* BiCuNa2 [Cmcm]: r²SCAN magnetic moment per atom 0.00 μ_B/atom
* barium tellurite [R3m]: r2SCAN+rVV10 electron effective mass for density of states calculations 1.51 m_0, electron effective mass in the lightest direction 0.44 m_0, largest principal value of the conduction-band effective mass tensor 0.79 m_0, interband spacing to the next-higher band at the electron band edge 0.00 eV, DOS effective mass md* for holes 3.22 m_0, hole effective mass in the lightest direction 0.77 m_0
* calcium magnesium nitride [P-3m1], temperature: 300, carriers: holes, doping: 19: r2SCAN's bands with HSE06's correction to the gap (with spin-orbit coupling) theoretical Eg (with SOC) 3.28 eV; vs observed: band gap 3.2 eV (trigonal P-3m1, powder, 300 K, diffuse reflectance)
* lithium tetrafluoroberyllate [I-42m]: r2SCAN+rVV10 mass density 2.23 g cm⁻³, atomisation energy per atom 4.86 eV atom⁻¹
* barium zinc oxide [P3_121]: r²SCAN theoretical smallest direct gap 2.88 eV
* sodium beryllium fluoroborate [R-3c]: r2SCAN+rVV10 mass density 2.70 g cm⁻³, energy relative to the most stable decomposition products 18 meV per atom, atomisation energy per atom 5.84 eV atom⁻¹
* RhCa2BN2 [P4/mmm]: r²SCAN magnetic moment per atom 0.00 μ_B/atom
* Na2SbO5P [P4/nmm]: r²SCAN volume per atom 14.2 Å3/atom